When rhombohedral AgFeO₃ (space group R3̄c) is calculated with r2SCAN, the magnetization M is 0.86 Bohr magnetons per atom.

When K2ZnS2 (space group Ibam) is calculated with HSEsol, the magnetization M is 0.00 Bohr magnetons per atom.

Experimentally, ZrCl2 (R3m) has a volume of 21.33 Å³/atom (diffraction). We ran r2SCAN+D4 on 3R-zirconium dichloride and found that its V/N is 21.9 A^3/atom.

When monoclinic LiCl·6H₂O (space group C2) is calculated with r2SCAN, the magnetization M is 0.00 Bohr magnetons per atom.

Measurements on RhSb (Pnma) find a volume of 18.26 Å³/atom (diffraction). We ran r2SCAN on MnP-type RhSb and found that its V/N is 18.6 A^3/atom.

When tetragonal GdPt (space group I4₁/amd) is calculated with r2SCAN, the mass density is 12.81 g/cm³, the energy above the lowest-energy combination of other phases is 31 meV/atom, the cohesion energy is 6.10 eV atom⁻¹ and the density of states at the Fermi energy is 0.59 per eV per atom.

Experimentally, CsCu2Cl3 (Cmcm) has an optical gap of 4.33 eV (film, 90 K, optical absorption). We ran r2SCAN on orthorhombic CsCu₂Cl₃ (space group Cmcm) and found that its calculated lowest direct bandgap is 2.08 eV.

We ran r2SCAN on rhombohedral Mn₂CoGa (space group R3̄m) and found that its mass density is 7.71 g/cm³, its cohesion energy is 3.69 eV atom⁻¹ and its density of states at the Fermi energy is 0.38 per eV per atom.

As measured, LiAsO3 (C2/c) has a density of 3.66 g/cm³ (single crystal, pycnometry). When ilmenite-type lithium metaarsenate (space group R3̄) is calculated with HSE06, the calculated lowest direct bandgap is 6.22 eV, the mass density is 4.53 g/cm³ and the energy above the lowest-energy combination of other phases is -23 meV/atom.

We ran HSE06 on monoclinic LuS₂ (space group P2₁/c) and found that its magnetization M is 0.00 Bohr magnetons per atom.

When orthorhombic dicalcium ruthenate (Ca₂RuO₄) (space group Pbca) is calculated with r2SCAN, the heat of formation is -2.38 eV atom⁻¹.

When monoclinic K₃FeO₃ (space group C2/m) is calculated with r2SCAN+rVV10, the max. atomic moment is 3.50 μB, the net magnetization is 0.00 T and the E(lowest non-FM order) − E(FM) is -100 meV per magnetic atom.

When rhombohedral Ba₂Sr₂NiO₅ (space group R3̄m) is calculated with r2SCAN+U, the heat of formation is -2.43 eV atom⁻¹.

We ran r2SCAN on orthorhombic Tl₂LuF₅ (space group Cmcm) and found that its V/N is 18.1 A^3/atom.

We ran r2SCAN on orthorhombic Ra₂AgO₃ (space group Immm) and found that its calculated band-gap energy is 0.00 eV.

We ran r2SCAN on rhombohedral Fe₆AuGa (space group R3̄m) and found that its mass density is 9.63 g/cm³, its energy above the lowest-energy combination of other phases is 94 meV/atom, its cohesion energy is 4.25 eV atom⁻¹ and its density of states at the Fermi energy is 0.69 per eV per atom.

We ran r2SCAN on KRhS2 (space group R-3m) and found that its V/N is 20.0 A^3/atom.

When rhombohedral CoMnFe₂O₆ (space group R3) is calculated with r2SCAN (remark: the magnetic order is undecided), the magnetization M is 0.00 Bohr magnetons per atom.

We ran DD-r2SCANH with spin-orbit coupling on Rb2KInF6 (space group Fm-3m) and found that its calculated band-gap energy is 11.25 eV.

We ran r2SCAN+rVV10 on orthorhombic Cd₃MnTe₄ (space group Pmm2) and found that its mass density is 5.57 g/cm³, its energy above the lowest-energy combination of other phases is 6 meV/atom and its cohesion energy is 2.70 eV atom⁻¹.

We ran r2SCAN+rVV10 on tetragonal AgBa₂IO₆ (space group I4/m) and found that its heat of formation is -1.73 eV atom⁻¹.

In the lab, VO(PO4) (Pnma) shows a volume of 11.87 Å³/atom (diffraction). We ran r2SCAN on VO(PO4) (space group P4/n) and found that its V/N is 11.4 A^3/atom.

We ran HSE06 on FeHPO3 (space group Pnma) and found that its max. atomic moment is 3.46 μB, its net magnetization is 0.00 T and its E(lowest non-FM order) − E(FM) is -10 meV per magnetic atom.

When rhombohedral La₂Ir₃Si (space group R3̄m) is calculated with PBE, the magnetization M is 0.00 Bohr magnetons per atom.